DFT results

Hf7 O16 Ru1 in P1; DFT (r2SCAN); magnetic moment per atom: 0.00 μB/atom
Tl2SnTe3 in Pnma, (111) surface; r²SCAN+rVV10 (remark: perhaps lowered by a distortion); E_surf: 0.34 J m-2
LiVP4O12·6H2O in P-1; r²SCAN+rVV10 (remark: the magnetic order is undecided); maximum local magnetic moment: 1.55 μ_B; magnetisation μ_0M: 0.06 T; FM stabilisation energy against the most favourable competing order: 0.0 meV per magnetic atom
Bi2Fe4O9 in Pbam, compare: mixture; RPBE; RPBE equilibrium volume: 14.59 A^3/atom; RPBE enthalpy of formation ΔH_f at 0 K: -1.160 eV/atom; largest atomic magnetic moment calculated with the RPBE functional: 3.63 μ_B [measured: volume = 13.34 Å³/atom (diffraction)]
Cd7 Hg24 Se32 Ti1 in Cm; r²SCAN+rVV10; mass per unit volume: 7.35 g/cm³; energy above the convex hull of competing phases: 48 meV per atom; atomisation energy per atom: 2.21 eV/atom; total DOS at the Fermi energy: 0.10 per eV per atom
(1 0 0)-oriented Ge2 Hf1 Ni3 surface in C2/m; DFT (r2SCAN); H adsorption energy (r2SCAN): -0.91 eV; S adsorption energy (r2SCAN): -2.78 eV; r²SCAN adsorption energy difference ΔE_H* − ΔE_S*: 1.86 eV
Ra3 Sb4 in Fdd2; the study of doping limits (r²SCAN+rVV10, against HSE06's band edges); n-type Fermi-level pinning position below the conduction band edge: -0.44 eV
Cu1 Ga1 Mg2 Se4 in Pmn21; r²SCAN+rVV10; compression modulus: 59 GPa
Ag1 In1 Mg1 Te3 in C2221; hybrid DFT (HSE06); calculated E_gap: 1.64 eV
Pd1 Si1 in P4/nmm; DFT (r2SCAN); mass per unit volume: 7.86 g/cm³; energy above the convex hull of competing phases: 60 meV per atom; atomisation energy per atom: 4.84 eV/atom; total DOS at the Fermi energy: 0.23 per eV per atom [measured: Pd1 Si1 (Pnma): density = 7.69 g/cm³]
KLiO in Cmce, (100) surface; DFT (r2SCAN); E_surf: 0.20 J m-2
BaAl4O7 in Pnma; an optimally tuned hybrid (PBE-based, with a spin-orbit correction); calculated difference between the minimum direct gap and the fundamental gap with the optimally tuned hybrid functional: 0.11 eV
Bi1 Ir1 Se1 in P213; r²SCAN+rVV10; mass per unit volume: 12.62 g/cm³; energy above the convex hull of competing phases: -79 meV per atom; atomisation energy per atom: 4.57 eV/atom [measured: density = 12.82 g/cm³ (pyrite type, 298 K, ordered, X-ray density)]
Pb4 Sb3 in R-3m; r²SCAN+rVV10; magnetic moment per atom: 0.00 μB/atom
Al1 Cu2 In1 S4 in I-4; hybrid DFT (HSE06); calculated minimum direct band gap: 2.11 eV; calculated E_g^SOC: 2.09 eV
Sc5 Te2 in C2/m; r²SCAN+rVV10 (remark: the magnetic order is undecided); maximum local magnetic moment: 0.51 μ_B; magnetisation μ_0M: 0.13 T; abs((N_↑ − N_↓)/(N_↑ + N_↓)) at E_F: 21 %